Simulation summary

When unstrained SiC (R3m) is measured, the volume is 10.35 Å³/atom (diffraction). We ran DFT-PBE on 4H-carborundum [P6_3mc, #186] ((0001) biaxial strain, ε = -1%) and found that its volume is 10.3 Å³/atom.
When WMoO6 [Fm-3m] (-1.2% biaxial strain in the (001) plane) is calculated with DFT-r2SCAN, the volume is 13.4 Å³/atom.
When trigonal InAlNSb [P3m1, #156] (uniaxial [0001] strain of +1%) is calculated with DFT (LDA), the volume is 20.9 Å³/atom.
In experiments on CoGa (Pm-3m), the volume is 11.92 Å³/atom (diffraction). When B2 CoGa [Pm-3m] is calculated with DFT (LDA), the volume is 11.2 Å³/atom.
When tetragonal ordered InP0.5As0.5 [P-4m2, #115] is calculated with SevenNet-l3i5 (machine-learned potential), the volume is 28.0 Å³/atom.
We ran DFT-PBEsol on La-123 (LaBCO) ((001) biaxial strain, ε = +2%) and found that its volume is 13.9 Å³/atom.
We ran Stillinger-Weber (force field) on monoclinic ordered CdS0.25Se0.25Te0.5 [Pm, #6] ((001) biaxial strain, ε = +1.2%) and found that its volume is 30.4 Å³/atom.
We ran DFT-PBE on cubic RuCoAg2 [Fm-3m, #225] and found that its volume is 15.4 Å³/atom.
We ran DFT-PBE on Ga2Al3P2As3 [Cm] (+3.6% biaxial strain in the (001) plane) and found that its volume is 23.4 Å³/atom.
When cubic V6FeNi [Pm-3, #200] is calculated with SevenNet-l3i5 (machine-learned potential), the volume is 12.7 Å³/atom.
When ScLuF6 [P2/m] is calculated with DFT-r2SCAN, the volume is 12.9 Å³/atom.
When cubic ordered Mg2Ge0.5Si0.5O4 [F-43m, #216] is calculated with MACE-MPA-0+D3(BJ) (machine-learned potential), the volume is 9.9 Å³/atom.
We ran MACE-MPA-0 (machine-learned potential) on ZrSn3S8 [R-3m] and found that its volume is 24.2 Å³/atom.
We ran SevenNet-l3i5+D3(BJ) (machine-learned potential) on Zn4Ta2O9 [P-3c1] and found that its volume is 11.2 Å³/atom.
When hexagonal Mo3Ru3Ge2Si [P-6, #174] is calculated with DFT-PBEsol, the volume is 14.3 Å³/atom.
When HfTi3Si4 [Pm] is calculated with MACE-MPA-0 (machine-learned potential), the volume is 15.4 Å³/atom.
When Hf2ZrC3 [I4/mmm] is calculated with optB86b-vdW, the volume is 12.6 Å³/atom.
When hexagonal MoSSe [P6_3mc, #186] ((0001) biaxial strain, ε = +0.75%) is calculated with PET-MAD-S 1.6+D3(BJ) (machine-learned potential), the volume is 19.3 Å³/atom.
We ran DFT-PBEsol on rhombohedral GaAlO3 [R-3, #148] (under 4.5 GPa) and found that its volume is 9.0 Å³/atom.
Experimentally, Rh (Fm-3m) has a volume of 13.75 Å³/atom (diffraction). When hcp elemental rhodium [P6_3/mmc, #194] is calculated with GFN1-xTB (tight binding), the volume is 14.4 Å³/atom.
Measurements on CoCl2 (R-3m) find a volume of 21.09 Å³/atom (diffraction). When trigonal CoCl2 (cobaltous chloride) [P-3m1, #164] is calculated with LDA+U, the volume is 19.3 Å³/atom.
Measurements on unstrained GeO2 (P42/mnm) find a volume of 9.26 Å³/atom (diffraction). When argutite (germanium(IV) oxide) ((001) biaxial strain, ε = +1.6%) is calculated with DFT (LDA), the volume is 9.3 Å³/atom.
We ran DFT-PBE on trigonal CrMoN2 [P-3m1, #164] ((0001) biaxial strain, ε = -1.2%) (remark: doubtful) and found that its volume is 9.0 Å³/atom.
When monoclinic Tl2BiSbTe4 [C2/m, #12] is calculated with DFT-PBEsol, the volume is 33.1 Å³/atom.
We ran GFN1-xTB (tight binding) on trigonal Sn5Ge7 [P3, #143] and found that its volume is 27.4 Å³/atom.
We ran BLYP on rhombohedral CaZrSb2 [R-3m, #166] and found that its volume is 30.0 Å³/atom.
In experiments on TiC (Fm-3m), the volume is 10.13 Å³/atom (diffraction). We ran GFN1-xTB (tight binding) on rock-salt TiC [Fm-3m] and found that its volume is 9.8 Å³/atom.
Experiment gives ZnTe (F-43m) a volume of 28.22 Å³/atom (diffraction). We ran DFT-PBEsol on orthorhombic ZnTe (zinc telluride) [Cmcm, #63] and found that its volume is 22.9 Å³/atom.
We ran DFT-PBEsol on orthorhombic Ti2NiSi6 [Immm, #71] and found that its volume is 15.0 Å³/atom.
We ran SevenNet-l3i5 (machine-learned potential) on GaIn2AlO6 [R3] and found that its volume is 11.2 Å³/atom.
When rhombohedral FeVO3 [R3c, #161] ((0001) biaxial strain, ε = -3%) is calculated with SevenNet-l3i5 (machine-learned potential), the volume is 10.2 Å³/atom.
When cubic CoAl (cobalt monoaluminide) [P2_13, #198] (uniaxial [001] strain of +1%) is calculated with DFT (LDA), the volume is 11.5 Å³/atom.